Calculated properties

1. cubic CoAl2 in Fm-3m, (331) face, spin-restricted: r²SCAN E_vac − E_F 4.43 eV
2. Ti6AuSn in Pm-3, (111) surface: r²SCAN surface energy γ 2.00 J/m^2
3. tetragonal CaSn4Te5 in I4/m: r²SCAN mass density 5.86 g/cm^3, atomisation energy per atom 3.21 eV/atom
4. rhombohedral TlBS2 in R-3m: r2SCAN+rVV10 mass density 5.66 g/cm^3, formation energy ΔE_cp relative to the most competing phases -30 meV per atom, atomisation energy per atom 4.26 eV/atom
5. cubic ordered Mg0.25Cd0.75S in P-43m: the study of doping limits (r2SCAN+rVV10, against HSE06's band edges) n-type doping limit (E_CBM − E_F) -0.56 eV, p-type pinning energy relative to the VBM 0.20 eV
6. cubic ordered Hg0.25Cd0.75Se in P-43m: HSE06+D3 magnetic moment 0.00 Bohr magnetons per atom
7. o-HfO2 in Pca21, hydrogen interstitial defect: the study of a defect (r2SCAN, against HSE06's band edges) E_form (mid-gap Fermi level, growth conditions favoring the defect) 1.28 eV
8. tetragonal Sr3Zr2O7 in I4/mmm: HSE06 magnetic moment 0.00 Bohr magnetons per atom
9. tetragonal MgAl2GeN4 in I-42m, phosphorus atom occupying a nitrogen lattice site: the study of a defect in HSE06 (on r2SCAN's structures) donor level below the CBM (HSE06) 3.69 eV, HSE06 ionization energy of the deepest defect level, measured from the nearer band edge 1.03 eV
10. monoclinic BaCa2(AsO4)2 in C2/c, spin-restricted: r2SCAN+rVV10 cell volume per atom 13.5 Å³/atom
11. trigonal Bi4GeTe7 in P-3m1, neutral bismuth vacancy: r2SCAN+rVV10 vacancy-induced Δμ_tot 0.00 Bohr magnetons
12. GaAl7N8 in Cm: G0W0 with spin-orbit coupling calculated E_g 5.91 eV
13. Sr2CuTeO6 in I4/m, (112) surface: r2SCAN+U ionization energy 6.53 eV
14. rhombohedral ordered Ga0.5Al1.5O3 in R-3, arsenic interstitial defect: the study of a defect (r2SCAN, against HSE06's band edges) E_form (mid-gap Fermi level, growth conditions favoring the defect) 7.87 eV, formation energy of the interstitial with the Fermi level at midgap, referenced to the pure element 7.87 eV
15. trigonal CsCu3O2 in P-3m1, neutral oxygen vacancy: r²SCAN vacancy-induced Δμ_tot 0.00 Bohr magnetons
16. tetragonal ZrPd6Bi in P4/mmm: r²SCAN shear modulus G 57 GPa, E-modulus 152 GPa
17. Ba3Er2O5Cl2 in I4/mmm: the free ion's multiplets free-ion μ_eff of the f ion at 300 K 9.6 Bohr magnetons
18. SrSnGeO5 in C2/c: r2SCAN+rVV10 magnetic moment 0.00 Bohr magnetons per atom
19. orthorhombic Na2SiO3 in Cmc21: HSEsol cell volume per atom 12.6 Å³/atom [experiment: volume = 12.58 Å³/atom (diffraction)]
20. tetragonal Ta2Mo3 in I4/mmm, (103) face: r²SCAN surface energy γ 3.32 J/m^2
21. trigonal V8GaC4 in P-3m1: r²SCAN shear modulus G 112 GPa, E-modulus 286 GPa
22. triclinic CuHg8Cd3Te12 in P1, (110) face: r2SCAN+rVV10 surface energy γ 0.34 J/m^2
23. Y3Fe2Ga3O12 garnet: r2SCAN+U maximum local magnetic moment 4.05 Bohr magnetons, volume magnetization μ_0M 0.00 T, energy of the lowest non-ferromagnetic order relative to the ferromagnetic state -11 meV per magnetic atom
24. orthorhombic Ca2AuGa5 in Amm2, (113) face: r²SCAN ΔE_ads of undissociated H2 at the r²SCAN level -0.11 eV